Ba2PtH6 (Fm-3m) by r2SCAN => mass per unit volume 5.89 g cm⁻³, formation energy ΔEcp relative to the most competing phases 107 meV per atom, E_coh 3.20 eV atom⁻¹, D(EF) 0.34 per eV per atom
CaCu5-type YFe5 by r2SCAN => net magnetization 2.03 μB per atom
trigonal barium lead chloride (BaPb2Cl6) (P31m) by vdW-DF-cx => net magnetization 0.00 μB per atom
rhombohedral lithium lanthanum copper silicide (Li2LaCu2Si2) (R-3m) by r2SCAN => net magnetization 0.00 μB per atom
hexagonal yttrium aluminum silicide (YAlSi) (P63/mmc) by phonons alone in PBEsol, at 300 K => electron mean free path at 300 K 20.3 nm
rhombohedral lithium tungsten oxide (LiWO3) (R3c) by r2SCAN => minimum ħω_p over polarizations 4.53 eV, flat-surface absorptance averaged over the solar spectrum 41 %, visible light transmittance of a film 200 nm thick 9 %, R(633 nm) 62 %, plasmonic quality factor −ε1/ε2 at 633 nm 2.05, variation of reflectance R with polarisation at 633 nm 25 points
trigonal copper iodide (CuI) (P3m1) by HSE06 => calculated band gap Eg 2.41 eV [experimental value: CuI (zincblende, F-43m): band gap = 3.1 eV]
cubic Cs3AlF6 by r2SCAN => average volume per atom 19.9 Å^3/atom [experimental value: volume = 20.26 Å³/atom (diffraction)]
Li2CdSiS4 (Pmn21) by G0W0 with spin-orbit coupling => calculated band gap Eg 4.56 eV [experimental value: band gap = 3.76 eV (orthorhombic)]
rhombohedral B1 Bi1 O3 (R3) by HSE06 => calculated band gap Eg 4.17 eV
tetragonal cadmium indium aluminum sulfide (Cd2InAlS4) (I-42m) by a calculation of effective masses (r²SCAN on HSE06's structure, without spin-orbit coupling) => averaged hole mass from the r2SCAN meta-GGA 0.66 m_e, electron density-of-states effective mass 0.28 m_e, electron effective mass in the lightest direction 0.25 m_e, electron effective mass in the heaviest direction 0.40 m_e, energy separation to the next conduction band at the CBM 1.10 eV, hole DOS mass 3.46 m_e
CaAs3 (C2/m) by r2SCAN => mean absorption cross section per unit volume of a small sphere in water at wavelengths from 400 to 700 nm 6.8 μm² per μm³
CoPdBeAl (P4mm) by r2SCAN => calculated band gap Eg 0.00 eV
ThNI (P4/nmm) by r²SCAN+rVV10 => calculated offset of the lowest direct gap above the band gap Eg in a free-standing single layer 0.09 eV, monolayer ionization potential 6.18 eV, work function difference ΔΦ between the two faces of a free-standing layer 0.00 eV, calculated bulk-to-monolayer band-gap widening 0.07 eV, net sheet magnetisation of a free-standing layer 0 μB per nm²
hexagonal Os3 Si1 Te3 (P63/m), element: Te by a learned potential, harmonic, on a structure that the potential relaxed and DFT didn't => frequency of the softest zone-centre optic mode with a machine-learning interatomic potential (negative when imaginary) 31 1/cm, ML-potential frequency of the top Gamma-point phonon excluding the LO shift 429 1/cm, lowest phonon frequency at cell-doubling wavevectors from a machine-learning potential (negative if imaginary) -15 1/cm, wavenumber of the largest imaginary mode from a machine-learned force field (written as negative, 0 if absent) -15 1/cm, highest phonon frequency from a machine-learned interatomic potential 429 1/cm
hexagonal SrHgSn intermetallic (P63mc) by r²SCAN, for the best-conducting or the mean polarisation (remark: above a zero of ε1 at 0.34 eV that is too damped to count) => energy of the first plasmon for the polarisation of highest conductivity or averaged over polarisations 10.51 eV
orthorhombic barium gold germanide (BaAuGe) (Imm2) by PBEsol => average volume per atom 24.8 Å^3/atom
rhombohedral calcium nitride (Ca2N) (R-3m) by r2SCAN => r2SCAN plasma frequency 2.82 eV, r2SCAN resistivity of a square wire of width 8 nm at 300 K 26.2 μΩ cm, electrical resistivity due to phonon scattering at 77 K, calculated with Ziman's formula and the r2SCAN functional 0.88 μΩ cm, temperature coefficient of resistivity (TCR) due to electron-phonon scattering at 300 K, calculated with r2SCAN 0.41 % per K, r2SCAN Drude scattering time τ at 300 K 62.8 fs, ratio of the largest to the smallest principal resistivity 21.39 [experimental value: plasma energy = 2.78 eV (Drude-Lorentz fit to reflectivity)]
rhombohedral scandium rhenium carbide (ScReC2) (R3m) by r²SCAN, from the Fermi surface => mean plasma frequency 1.58 eV
Ti2Nb2CuGe (F222) by PBEsol => Allen–Dynes logarithmic average frequency 17.8 meV, defect-free London length λL 88 nm, superconducting coherence length in the clean limit 80 nm, superconducting gap variation over the Fermi surface 35 %, λ⟨ω²⟩ 232 meV²
monoclinic ruthenium palladium platinum phosphide (RuPd6Pt9P2) (C2/m) by r2SCAN (remark: the magnetic order is undecided) => net magnetization 0.13 μB per atom
CsCl-type PdBe by r2SCAN => E_f -0.56 eV atom⁻¹
PdPt2In2Sn (Cmmm) by r²SCAN+rVV10 => mass per unit volume 11.54 g cm⁻³, formation energy ΔEcp relative to the most competing phases 124 meV per atom, E_coh 4.72 eV atom⁻¹, D(EF) 0.48 per eV per atom
orthorhombic La4 O4 Se3 (Amm2) by r2SCAN => total (electronic + ionic) dielectric constant 23.6
tetragonal potassium iron gallium telluride (K2FeGaTe4) (I-42m) by r²SCAN+rVV10 => CBM effective mass 2.54 m_e
Na2ThP2 (P-3m1) by r2SCAN => optical permittivity ε_opt 8.12
rhombohedral calcium zirconium sulfide (CaZrS2) (R-3m) by r2SCAN => mass per unit volume 4.10 g cm⁻³, formation energy ΔEcp relative to the most competing phases 187 meV per atom, E_coh 5.39 eV atom⁻¹, D(EF) 0.50 per eV per atom
lanarkite-type Pb2MoO5 by r²SCAN+rVV10 (remark: without LO-TO splitting) => highest optical phonon frequency at Γ 912 1/cm
KSnSiH (P3m1) by r2SCAN => average volume per atom 24.2 Å^3/atom
rhombohedral As1 Br1 Ca2 (R-3m) by r2SCAN => E_f -1.80 eV atom⁻¹
rhombohedral B2 H8 Sr1 (R-3) by r2SCAN => E_f -0.43 eV atom⁻¹
LiH (P63/mmc), carriers: holes by PBEsol, with HSE06's band energies => hole mobility along the highest-mobility axis (full matrix elements) 660 cm²/Vs, basal-plane hole mobility (tetragonal, trigonal or hexagonal crystal) 64 cm²/Vs, hole mobility parallel to the c axis of a uniaxial crystal 660 cm²/Vs, hole weighted mobility μw (mobility × DOS mass^(3/2)) 320 cm²/Vs, hole momentum relaxation time 71 fs, absolute value of the Seebeck coefficient S at p = 10¹⁸ cm⁻³ (p-type, same model) 440 μV K⁻¹